{"formula": "Ni4GaAlSn2 intermetallic", "sg": "Pmmm", "xc": "DFT-HSE06", "calculated band gap E_g [eV]": 0.00}
{"formula": "Zr7Au intermetallic", "sg": "P4/mmm", "case": "same cell size and shape as Nb7Au", "xc": "DFT (LDA)", "calculated band gap E_g [eV]": 0.00}
{"formula": "titanium platinum aluminum antimonide Ti2Pt2AlSb", "sg": "I-42d", "xc": "DD-RSH-CAM", "calculated band gap E_g [eV]": 1.19}
{"formula": "SnHg2TeSSe", "sg": "P21", "xc": "DFT-HSE06", "calculated band gap E_g [eV]": 1.48}
{"formula": "Ra2ZnSO6", "sg": "Fm-3m", "xc": "HISS", "remark": "doubtful", "calculated band gap E_g [eV]": 2.29}
{"formula": "La3AuCu2 intermetallic", "sg": "P4/mmm", "case": "same cell size and shape as La3AuZn2", "xc": "DFT-HSE06", "calculated band gap E_g [eV]": 0.00}
{"formula": "Pb2Zn2S3Te", "sg": "Pm", "case": "same cell size and shape as Pb2Cd2S3Te", "xc": "DFT-r2SCAN", "calculated band gap E_g [eV]": 1.50}
{"formula": "sodium silver telluride NaAgTe", "sg": "P63/mmc", "xc": "DFT (LDA)", "remark": "doubtful: the gap is so narrow that the bands may be crossed or inverted", "calculated band gap E_g [eV]": 0.14}
{"formula": "Heusler TaNi2Ga", "xc": "DFT-HSE06", "calculated band gap E_g [eV]": 0.00}
{"formula": "CaLaCu intermetallic", "sg": "Cmcm", "xc": "optB86b-vdW", "calculated band gap E_g [eV]": 0.00}
{"formula": "WMoIrCo", "sg": "Pmmm", "xc": "r²SCAN+rVV10", "calculated band gap E_g [eV]": 0.00}
{"formula": "cubic BaF2", "sg": "Fm-3m", "case": "started as fluorite", "experiment": "band gap 10.5 eV", "xc": "LAK", "calculated band gap E_g [eV]": 7.00}
{"formula": "Sn2GeSe3", "sg": "P3m1", "xc": "DFT-r2SCAN", "calculated band gap E_g [eV]": 0.35}
{"formula": "IrBiS", "sg": "P213", "xc": "DFT-HSE06", "calculated band gap E_g [eV]": 1.41}
{"formula": "manganese cadmium germanide Mn2CdGe", "sg": "I4mm", "xc": "r²SCAN+rVV10", "calculated band gap E_g [eV]": 0.00}
{"formula": "AgAsS", "sg": "Pnma", "xc": "DFT-HSE06", "calculated band gap E_g [eV]": 0.61}